First-principles data

According to MN12-SX, trigonal ordered Cd0.5Hg0.5Se0.25Te0.75 (P3m1) (2 + 2 superlattice) has a computed E_gap of 0.44 eV.

At the HSE06 hybrid DFT level, NbTaAl (P63/mmc) shows a computed E_gap of 0.00 eV.

According to HSE06 hybrid DFT, tetragonal Zr4TaWAu2 (P4/mmm) (1 + 1 superlattice) has a computed E_gap of 0.00 eV.

According to DFT-LDA, Ti3Pb (Pm-3n) (remark: doubtful: it includes the strain energy of another functional's geometry) has a heat of formation of -0.11 eV atom⁻¹.

According to r2SCAN meta-GGA, tetragonal ordered In0.5Ga0.5P0.5As0.25Sb0.25 (P-4) (2 + 2 superlattice) has an average volume per atom of 25.6 Å³ per atom.

At the SCAN+rVV10 level, CsZnP (P63/mmc) shows a me* of 0.36 m_e.

At the r²SCAN+SOC level, Ti4WRu3 (P4/mmm) shows a heat of formation of -0.62 eV atom⁻¹.

At the r²SCAN+D3(BJ) level, CsKCAs2 (Cm) (3 + 3 superlattice) (remark: doubtful) shows a hole effective mass (harmonic mean over directions) of 1.122 m_e.

At the MS-PBEl level, trigonal Cs2MoBr6 (P-3m1) shows a magnetic moment of 0.22 μB per atom.

At the HSE06 hybrid DFT level, trigonal AgAuAl2S4 (P3m1) (2 + 2 superlattice) shows a mass per unit volume of 5.537 g/cm^3, a mean NN distance of 2.392 Å, an a-axis length of 3.511 Å, a cell length c of 27.37 Å, an avg. distance from Ag to its 4 NNs of 2.650 Å and an avg. distance from Au to its 4 NNs of 2.644 Å.

In experiments on Fe2NiGa (F-43m), the saturation moment per atom is 1.222 μB (inverse Heusler, Hg2CuTi type, SQUID magnetometry). At the TPSS level, cubic Fe2NiGa (F-43m) shows a magnetic moment of 1.21 μB per atom.

According to HSE06 hybrid DFT, tetragonal ordered Sr1.5Ca0.5CuSb (P-4m2) has an average volume per atom of 29.3 Å³ per atom.

At the HSE06+D3 level, a 2D sheet of nickel dioxide (NiO2) (two layers, turned 180°, O over Ni) shows an electron affinity of 6.79 eV.

At the r2SCAN meta-GGA level, orthorhombic Hf4Co2NiPd (Pmm2) (2 + 2 superlattice) shows an average volume per atom of 16.3 Å³ per atom.

According to DFT (PBEsol), Sc3SiS2 (Immm) has a computed E_gap of 0.00 eV.

According to GFN1-xTB (tight binding), B4SbAsP2 (Pm) (1 + 1 superlattice) has a bulk modulus of 147 GPa.

According to r2SCAN meta-GGA, tetragonal BSiGeAs (P-4) (2 + 2 superlattice) has an average volume per atom of 17.0 Å³ per atom.

At the rev-vdW-DF2 level, a sheet of GaSe (two layers, parallel, Se over a deeper Se) shows a computed E_gap of 1.22 eV.

At the r²SCAN+rVV10 level, cubic TiTaWCo (F-43m) shows a heat of formation of -0.09 eV atom⁻¹.

At the GFN1-xTB (tight binding) level, trigonal NbSeS (P-3m1) (2 + 2 superlattice) shows an average volume per atom of 16.3 Å³ per atom.

According to r2SCAN meta-GGA, orthorhombic HfPb2 (Cmcm) has a mass per unit volume of 13.13 g/cm^3, a mean NN distance of 3.096 Å, an a-axis length of 4.295 Å, a unit-cell edge length b of 15.81 Å, a cell length c of 4.418 Å and an avg. distance from Pb to its 12 NNs of 3.311 Å.

According to PET-OMAD-S (machine-learned potential), PtSiGe (P4/nmm) (1 + 1 superlattice) has a bulk modulus of 131 GPa.

According to r2SCAN meta-GGA, SrAuAs (P63/mmc) has an average volume per atom of 24.8 Å³ per atom.

Experiment gives Sn (I4/mmm) a bulk modulus of 56.65 GPa (body-centered tetragonal, high-pressure phase, extrapolated to zero pressure, diamond anvil XRD). At the PET-OMat-S (machine-learned potential) level, bct tin (I4/mmm) (remark: doubtful: it relaxed to a cell whose proportions differ from the given one's by over 8%) shows a bulk modulus of 49 GPa.